{"formula": "MnNaF5", "sg": "C2/c, monoclinic", "xc": "r²SCAN", "volume [Å³/atom]": 13.3}
{"formula": "VTh4S5", "sg": "R-3m, rhombohedral", "xc": "r²SCAN", "volume [Å³/atom]": 21.9}
{"formula": "lithium borofluoride (LiBF4)", "sg": "P4/n, tetragonal", "xc": "r2SCAN+rVV10", "volume [Å³/atom]": 12.0, "expt.": "LiBF4 (P3121): volume 12.67 Å³/atom (200 K, diffraction)"}
{"formula": "ReW2CN2", "sg": "P4/mmm, tetragonal", "xc": "r²SCAN", "volume [Å³/atom]": 11.6}